Sr5AsP7 [Cm] / WC / calculated minimum vertical band gap 1.095 eV
AlBN₂ [Pm], at 5 GPa / hybrid DFT (HSE06) / calculated minimum vertical band gap 4.624 eV
rocksalt MgSe [Fm3̄m], +3.6% uniaxial strain along [001], other dimensions held / hybrid DFT (HSE06) / calculated minimum vertical band gap 3.159 eV; vs measured: unstrained MgSe (zincblende, F-43m): band gap = 4.0 eV
CdSc₂O₄ [P4̄2m] / hybrid DFT (HSE06) / calculated minimum vertical band gap 4.418 eV
Y₂AlInO₆ [Cm], -1% biaxial strain in the (100) plane / hybrid DFT (HSE06) / calculated minimum vertical band gap 4.465 eV / E_strain 2.301 meV/atom / mean in-plane normal stress in the tension-positive convention -2.927 GPa
Sc₃GaN₄ [I4/mmm], at 10 GPa / WC / calculated minimum vertical band gap 0.442 eV
ScAl₃N₄ [Amm2], -0.8% uniaxial strain along [010] / SOGGA / calculated minimum vertical band gap 3.048 eV
Zr₂TiSe₄S₂ [C2/m] / HISS / calculated minimum vertical band gap 1.276 eV
wurtzite BP, +1% biaxial strain in the (10-10) plane / TM / calculated minimum vertical band gap 2.701 eV; vs measured: BP (F-43m): smallest direct gap = 4.25 eV (film, photo- and electroreflectance)
cubic Hf3N4 [I-43d], +1.5% uniaxial strain along [110] / DFT (r2SCAN) / calculated minimum vertical band gap 1.331 eV; vs measured: unstrained Hf3N4 (cubic (c-Hf3N4), I-43d): band gap = 1.8 eV
CdHgZnTe3 [Cm] / DD-r2SCANH / calculated minimum vertical band gap 1.206 eV
CsZn₄P₂As [P4/mmm] / SCAN0 / calculated minimum vertical band gap 1.756 eV
Bi₂O₃ [R3̄c] / hybrid DFT (HSE06) / calculated minimum vertical band gap 3.869 eV; vs measured: Bi2O3 (β, tetragonal, P-421c): band gap = 2.58 eV
CsNa₂ScP₂O₈ [P3̄m1] / hybrid DFT (HSE06) / calculated minimum vertical band gap 6.311 eV
InBNP [P3m1], at 10 GPa / hybrid DFT (HSE06) / calculated minimum vertical band gap 0.875 eV
B2PAs [P-4m2], -1.5% biaxial strain in the (100) plane / DD-r2SCANH / calculated minimum vertical band gap 1.789 eV
Al₂B₃N₅ [Imm2], -2% biaxial strain in the (001) plane / B1WC / calculated minimum vertical band gap 4.627 eV
InAl4SbAs4 [Imm2], +1.5% biaxial strain in the (001) plane, other dimensions held / TM / calculated minimum vertical band gap 1.033 eV
Rb₂TlInO₄ [P2/m], +1% biaxial strain in the (010) plane / hybrid DFT (HSE06) / calculated minimum vertical band gap 2.613 eV
CdInPS [R3m], +1.2% uniaxial strain along [0001] / hybrid DFT (HSE06) / calculated minimum vertical band gap 1.494 eV
InAl₃N₄ [P3m1] / evGW0@PBEsol / calculated minimum vertical band gap 2.796 eV
Ba₂SiS₄ [Ama2] / DFT (LDA) / calculated minimum vertical band gap 3.097 eV
Zn₅S₃SeTe [R3m], +3% biaxial strain in the (10-10) plane / hybrid DFT (HSE06) / calculated minimum vertical band gap 0.741 eV / E_strain 14.43 meV/atom / mean in-plane normal stress in the tension-positive convention 3.361 GPa
ZnSnF₆ [R3̄], +3% biaxial strain in the (0001) plane, other dimensions held / hybrid DFT (HSE06) / calculated minimum vertical band gap 6.290 eV
Rb2SnZn2Te4 [C2/m] / HISS / calculated minimum vertical band gap 1.555 eV / orientationally averaged effective hole mass (harmonic average) 0.654 mₑ
RbRhO2 [R-3m] / DFT-PBEsol / calculated minimum vertical band gap 1.618 eV
rhombohedral LaAlO3 [R-3c], +1.6% uniaxial strain along [0001] / MS1 / calculated minimum vertical band gap 4.600 eV; vs measured: unstrained LaAlO3 (perovskite, R-3c): band gap = 5.6 eV
TlInCd2F4Cl2 [I4mm], at 1 GPa / mTASK / calculated minimum vertical band gap 4.332 eV
dehydroxylated pyrophyllite (Al2Si4O11) [P-1] / r2SCAN+rVV10 / calculated minimum vertical band gap 4.836 eV
In2Ga3As5 [I-4m2] / hybrid DFT (HSE06) / calculated minimum vertical band gap 0.751 eV; vs measured: Ga0.6In0.4As (alloy, F-43m): band gap = 0.9 eV (polycrystal, direct, n-type, extrapolated to 0 K, optical absorption)
BaY2O4 [Fd-3m] / optB88-vdW / calculated minimum vertical band gap 3.767 eV
Cd4HgS4Se [R3m] / hybrid DFT (HSE06) / calculated minimum vertical band gap 1.350 eV